Simulation summary

- pyrite-type platinum diantimonide, -2.25% (001) biaxial strain: DFT (r2SCAN) mean atomic volume 22.1 Å^3/atom; vs expt.: unstrained PtSb2 (Pa-3): volume 22.28 Å³/atom (diffraction)
- CaInSiH [P3m1]: DFT-LDA mean atomic volume 18.5 Å^3/atom